crystal	symmetry	system	theory	remark	result	measured
trigonal IrNi₄Ag	P3m1, #156	-	r2SCAN	-	formation enthalpy 0.20 eV/atom	-
rhombohedral Ba₃Cr₂O₈	R3̄m, #166	-	PBEsol	-	electronic DOS in a window of about ±0.4 eV centered on the Fermi energy 0.398 states/eV per atom; spin polarization around the Fermi energy 97.96 %; maximum atom-resolved spin moment 0.699 μ_B	-
orthorhombic SeO	Ama2, #40	-	r2SCAN+D3(BJ)	-	conduction-band effective mass 0.27 m_e	-
tetragonal NbCr₈	I4/mmm, #139	-	PET-OMat-S (machine-learned potential)	-	bulk modulus 206 GPa	-
tetragonal ordered In₀.₅Ga₀.₂₅Al₀.₂₅As	I4̄2m, #121	-	PBEsol	-	volume per atom 25.3 Å³ per atom	-
triclinic C₆H₁₆CoN₁₀O₈	P1̄, #2	(001) biaxial strain, ε = +2.4%	rVV10	-	volume per atom 8.9 Å³ per atom	unstrained C6H16CoN10O8 (P-1): volume 8.76 Å³/atom (193 K, diffraction)
orthorhombic B₄PAsSb₂	Amm2, #38	-	vdW-DF2	-	volume per atom 16.4 Å³ per atom	-
monoclinic Ag₂Te₂Se	C2/m, #12	(001) biaxial strain, ε = -4.5%	PBEsol	doubtful	strain energy 14.53 meV per atom	-
CrB-type YSi	-	-	TM	-	electronic DOS in a window of about ±0.2 eV centered on the Fermi energy 0.512 states/eV per atom; average Fermi velocity 4.556 10⁵ m/s	-
hexagonal Sb₂Si₃S₉	P6₃/m, #176	(0001) biaxial strain, ε = -1%	PET-MAD-S 1.6+D3(BJ) (machine-learned potential)	-	strain energy 0.906 meV per atom; mean in-plane stress σ_∥ (positive = tensile) -0.568 GPa	-
CeRhCoSnSi	Imm2	-	PBEsol	-	electronic DOS in a window of about ±0.2 eV centered on the Fermi energy 1.530 states/eV per atom; maximum atom-resolved spin moment 0.001 μ_B	-
hexagonal Au₂In	P6₃/mmc, #194	-	WC	-	electronic DOS in a window of about ±0.2 eV centered on the Fermi energy 0.270 states/eV per atom	-
NpS	Fm-3m	-	HSE12s	doubtful: the cells may be in different spin or electronic states, so their differences needn't come from the stated change	net spin moment 1.80 μB/atom	-
Gd2CoAl4Ge2	I4/mmm	-	PBEsol+DMFT	-	largest long-lived d-shell local moment in the paramagnetic state 0.027 μ_B; largest instantaneous d-shell magnetic moment 1.297 μ_B; quasi-particle mass in units of the bare band mass 1.048	-
Hg2Mn3Se4Te	Imm2	-	MACE-MPA-0 (machine-learned potential)	-	G_VRH 13.33 GPa; VRH Young's modulus 36.00 GPa; Hill-averaged Poisson ratio 0.350; longitudinal sound velocity v_l (polycrystalline) 3.186 km s⁻¹; speed of sound (shear waves, polycrystal) 1.530 km s⁻¹; Debye temperature from elastic wave velocities 165.9 K	-
tetragonal Fe₂Ru₉Zn	P4/mmm, #123	-	r2SCAN	doubtful	volume per atom 13.4 Å³ per atom	-